DFT results

According to GW (G0W0@PBE), WSSe in P-3m1 (+4.5% shear strain between [1-100] and [11-20]) has a calculated band gap of 1.11 eV. Experimentally, WSSe (P3m1) has an optical gap of 1.89 eV (film, 1 layer, 4 K, reflectance contrast and photoluminescence).

According to SevenNet-0 (machine-learned potential), Sc<sub>6</sub>InN<sub>7</sub> in C2/m (remark: without LO-TO splitting) has a top optical phonon of 617 cm⁻¹.

According to DFT (r2SCAN), B2 FeRh in Pm-3m has a bulk modulus of 217 GPa.

According to GFN1-xTB (tight binding), hexagonal BN (ε_[1-100] = +0.75%, uniaxial) has a mean electron mass of 0.71 electron masses.

At the Stillinger-Weber (force field) level, CdHgZnS<sub>3</sub> in P3m1 (biaxial ε<sub>∥</sub> = -2.4%, (0001) plane) shows a volume of 22.4 Å³ per atom.

At the DFT (PBE) level, Li4CaB2O6 in Pnnm (-1.5% biaxial strain in the (100) plane) shows a mean electron mass of 0.62 electron masses.

According to DFT (r2SCAN), SnBi in I-4m2 (+1.2% biaxial strain in the (100) plane) has a volume of 31.3 Å³ per atom.

At the DFT (r2SCAN) level, Be<sub>3</sub>CoO<sub>4</sub> in I-42m shows a volume of 7.9 Å³ per atom.

At the DFT (PBEsol) level, Mg<sub>2</sub>CdZn<sub>2</sub>O<sub>5</sub> in R3m shows an energy of formation of -1.85 eV per atom.

At the DFT (PBEsol) level, PbFe2SnO6 in P4/mmm shows an energy of formation of -1.19 eV per atom.

According to PET-OMAD-S+D3(BJ) (machine-learned potential), 2H-WSe2 in P63/mmc (+3% biaxial strain in the (0001) plane) has an energy relative to the unstrained cell of 25.84 meV/atom and a mean in-plane stress, positive in tension of 6.968 GPa.

At the DFT (PBEsol) level, Sn<sub>2</sub>CSi<sub>5</sub> in Cmm2 (ε_[010] = -0.75%, uniaxial) shows an energy relative to the unstrained cell of 0.460 meV/atom and a uniaxial stress, positive in tension of -0.911 GPa.

According to PBE+D3(BJ), InGaSeTe in P-6m2 has a volume of 29.6 Å³ per atom.

At the MACE-MPA-0 (machine-learned potential) level, rhombohedral Ba<sub>2</sub>BiSbO<sub>6</sub> (under biaxial strain of +1.6% in the (10-10) plane, other dimensions fixed) (remark: without LO-TO splitting) shows a top optical phonon of 629 cm⁻¹.

At the DFT (PBEsol) level, MgNb<sub>2</sub>O<sub>6</sub> in P4<sub>2</sub>/mnm shows a lattice constant a of 4.723 Å, a lattice constant c of 9.150 Å, a density of 4.981 g/cm³, a mean distance to the nearest neighbour of 1.986 Å, a shortest distance from Nb to its first shell of neighbours of 1.970 Å and a longest distance from Nb to its first shell of neighbours of 1.990 Å. Measurements on MgNb2O6 (magnocolumbite, Pbcn) find a density of 4.99 g/cm³.

At the DFT (PBEsol) level, MnFePtNi in Pmmm (biaxial ε<sub>∥</sub> = +0.8%, (010) plane) shows a net moment of 1.79 μB per atom.

At the DFT (PBE) level, Lu<sub>2</sub>Co<sub>3</sub>Si<sub>5</sub> in Ibam shows a volume of 14.4 Å³ per atom.

At the rev-vdW-DF2 level, Si<sub>3</sub>GeO<sub>8</sub> in R-3 (biaxial ε<sub>∥</sub> = +3%, (0001) plane) shows a calculated band gap of 1.94 eV.

At the DFT (LDA) level, InFe3O6 in R3 (+2% biaxial strain in the (0001) plane) shows a calculated band gap of 0.59 eV.

According to mBJ, ilmenite-type MnSnO3 in R-3 (+3% biaxial strain in the (0001) plane, other dimensions held) has a calculated smallest direct gap of 1.625 eV.

At the PET-MAD-S 1.6 (machine-learned potential) level, Ge<sub>2</sub>Si in I-4m2 shows a volume of 21.9 Å³ per atom.

At the MEAM (force field) level, Mn<sub>2</sub>FeNi<sub>5</sub> in Pmmm shows a shear modulus (Hill average) of 68.63 GPa, a Young's modulus (Hill average) of 181.7 GPa, a Poisson's ratio (Hill average) of 0.324, a longitudinal speed of sound in a polycrystal of 5.620 km/s, a transverse speed of sound in a polycrystal of 2.871 km/s and an elastic Debye temperature of 424.9 K.

According to DFT (PBEsol), berlinite (AlPO<sub>4</sub>) has a mean electron mass of 0.51 electron masses.

According to PBE+U, Li<sub>2</sub>MnGaF<sub>7</sub> in Imma has a volume of 12.8 Å³ per atom.

According to TPSS, rock-salt SrO in Fm-3m has a mean electron mass of 0.51 electron masses. Measurements on it find an electron mass of 0.77 m_e (polaron, Hall mobility).

At the hybrid DFT (HSE06) level, Ge<sub>5</sub>Si<sub>7</sub> in P3m1 (ε_[1-100] = +1%, uniaxial) shows a calculated band gap of 0.71 eV.

According to GFN1-xTB (tight binding), Al4PAs3 in Amm2 has a volume of 21.5 Å³ per atom.

According to PBEsol+SOC, Ta<sub>4</sub>WTi<sub>2</sub>C<sub>7</sub> in Cm (biaxial ε<sub>∥</sub> = -2.4%, (001) plane) (remark: doubtful: the average over energy may be far from the value at the Fermi level itself, and can even change the other way) has a density of states within about 0.4 eV of the Fermi level of 0.321 states/eV per atom.

At the PET-OMat-S (machine-learned potential) level, PbTi<sub>2</sub>SnO<sub>6</sub> in Fm-3m shows a volume of 12.4 Å³ per atom.

According to vdW-DF-cx, WTaS<sub>4</sub> in P-3m1 has an energy of formation of -1.25 eV per atom.

At the GFN1-xTB (tight binding) level, B2NP in Cmm2 (at 4 GPa) shows a calculated band gap of 0.62 eV.

At the DFT (PBE) level, CuZnS<sub>2</sub> in P3m1 (remark: without LO-TO splitting) shows a top optical phonon of 311 cm⁻¹.